crystal; space group; system; experiment; theory; theoretical band gap Eg [eV]
Nb2GaC MAX phase; No. 194; under uniaxial strain of -0.5% in the [0001] direction; -; r²SCAN; 0.00
Ba2InO3F; No. 129; -; band gap 4.28 eV (powder, diffuse reflectance); HSE06; 3.62
Pb2ZnSeTe2; No. 139; -; -; HSE06; 0.48
Nb2MoSe8; No. 12; -; -; HSE06; 0.00
Sn2Zn3Se2Te3; No. 44; -; -; HSE06; 0.00
TaMoNiAl; No. 216; ε = +1.5% along [001], all other strain components zero; -; PBEsol; 0.00
GeIBr; No. 12; -; -; DD-PBE0; 2.82
LaAuGe; P63mc; -; -; r²SCAN; 0.00